{"compound": "SrAg2SnS4", "space_group": "I222", "method": "DD-RSH-CAM with spin-orbit coupling", "calculated band gap [eV]": 1.5}
{"compound": "CdInAsS", "space_group": "R3m", "method": "DD-r2SCANH with spin-orbit coupling", "calculated band gap [eV]": 1.0}
{"compound": "NbAs", "space_group": "P6̄m2", "method": "r²SCAN", "calculated band gap [eV]": 0.0, "measured": "NbAs (I41md): band gap 0 eV (a metal, no gap)"}
{"compound": "Gd₃ScTa₁₂O₃₆", "space_group": "Cm", "method": "HSE06", "calculated band gap [eV]": 4.9}
{"compound": "AgMgGaSe₃", "space_group": "P2₁", "method": "HSE06", "calculated band gap [eV]": 2.0}
{"compound": "CrBe7Sn8Sb16", "space_group": "I-4", "method": "HSEsol", "calculated band gap [eV]": 0.0}
{"compound": "CdSiN₂", "space_group": "I4̄2d", "method": "r2SCAN+rVV10", "calculated band gap [eV]": 2.2}
{"compound": "NaInS₂", "space_group": "R3̄m", "method": "r2SCAN+rVV10", "calculated band gap [eV]": 2.3, "measured": "band gap 2.3 eV"}
{"compound": "KCrS₂", "space_group": "R3̄m", "method": "r2SCAN+rVV10", "calculated band gap [eV]": 1.8}
{"compound": "InVO4", "space_group": "Cmcm", "method": "evGW0", "calculated band gap [eV]": 5.8}
{"compound": "MgHg2ZnTe4", "space_group": "I-42m", "method": "HSE06", "calculated band gap [eV]": 1.2}
{"compound": "CuGa5Te8", "space_group": "C2", "method": "HSE06", "calculated band gap [eV]": 0.8}
{"compound": "Ge(TeO₃)₂", "space_group": "P2₁/c", "method": "HSE06", "calculated band gap [eV]": 5.5}
{"compound": "LaPt₄In₆", "space_group": "I4̄2m", "method": "r2SCAN+rVV10", "calculated band gap [eV]": 0.0}
{"compound": "Sr(N₃)₂", "space_group": "Fddd", "method": "r²SCAN", "calculated band gap [eV]": 4.1}
{"compound": "Ba₈IrO₂", "space_group": "C2/m", "method": "r2SCAN+rVV10", "calculated band gap [eV]": 0.0}